Computed values

* AlIn2N3 [P3m1, No. 156], (0001) plane strained biaxially by -1%: AM05 CBM effective mass 0.07 m_0
* GeSc2Se2Te2 [I-4m2], +1.6% biaxial strain in the (001) plane: GGA-PBE strain energy E_s 5.227 meV per atom, ⟨σ_∥⟩ (tension positive) 2.069 GPa
* hexagonal close-packed Ti: GFN1-xTB (tight binding) arithmetic mean of the Voigt and Reuss shear moduli 55.88 GPa, Hill Young's modulus E_H 149.4 GPa, stiffness matrix element C11 242.3 GPa, stiffness matrix element C12 118.9 GPa, stiffness matrix element C13 106.1 GPa, stiffness matrix element C33 227.6 GPa [observed: shear modulus = 44.8 GPa (polycrystal, annealed), Young's modulus = 116 GPa (ultrasonic pulse-echo), C11 = 160 GPa (single crystal), C12 = 92 GPa (hcp), C13 = 69 GPa (hcp alpha, single crystal, ultrasonic), C33 = 181 GPa (hcp alpha, single crystal, ultrasonic)]
* K2TaNbO6 [Pmm2]: SevenNet-l3i5 (machine-learned potential) formation energy from the elements -2.56 eV atom⁻¹
* NaLaTi2O6 [I-42m], -1.2% biaxial strain in the (100) plane: GGA-PBE unit-cell parameter c 7.781 angstrom, ρ_calc 5.058 g cm⁻³, avg. NN distance r_NN 2.061 angstrom, d_min(Ti–first shell) 1.939 angstrom, distance from Ti to its farthest first-shell neighbor 1.971 angstrom, lattice strain perpendicular to the (100) planes 0.918 %
* Cr7Mo6 [R-3m, No. 166]: GGA-PBE wavenumber of the lowest-lying optical phonon at the Brillouin zone centre (negative if imaginary) 90.64 cm^-1
* CsSnI2Br [Imma], Imma order: GGA-PBEsol arithmetic mean of the Voigt and Reuss shear moduli 8.81 GPa, Hill Young's modulus E_H 22.88 GPa, energy relative to the P4/mmm ordering 2.334 meV per atom, Poisson's ratio (Voigt–Reuss–Hill average) 0.299, isotropic aggregate V_P 2.620 km/s, v_t (polycrystal) 1.404 km/s
* 2H-S2W: r2SCAN+rVV10 CBM effective mass 0.57 m_0
* SeTl [I4/mcm, No. 140]: LDA (remark: without LO-TO splitting) top zone-centre optical mode 196 cm^-1
* Ag3Pd3GaSb [R3m]: PET-OMat-S (machine-learned potential) formation energy from the elements -0.14 eV atom⁻¹
* Zn2STe [P-4m2], -1.5% biaxial strain in the (110) plane: GGA-PBE calculated minimum vertical band gap 0.893 eV
* IrLi2O6Os [R-3, No. 148], (0001) plane strained biaxially by -2%: GGA-PBE unit cell dimension a 5.025 angstrom, unit-cell parameter c 13.54 angstrom, ρ_calc 8.284 g cm⁻³, avg. NN distance r_NN 1.900 angstrom, d_min(Os–first shell) 1.930 angstrom, distance from Os to its farthest first-shell neighbor 1.930 angstrom
* sphalerite (SZn), [110]–[001] shear strain: +3%: WC wavenumber of the lowest-lying optical phonon at the Brillouin zone centre (negative if imaginary) 285.4 cm^-1
* LuO7Si2Y [C2, No. 5], +2% uniaxial deformation along [001]: LDA calculated minimum vertical band gap 4.731 eV
* Bi3SbTe6, nanosheet, both in-plane lattice constants changed by -3%: GGA-PBEsol ionization energy 4.93 eV
* IrMn [P4/mmm, No. 123], biaxially strained by +2.4% in the (001) plane, cell otherwise fixed: SCAN magnetic moment 0.00 μB/atom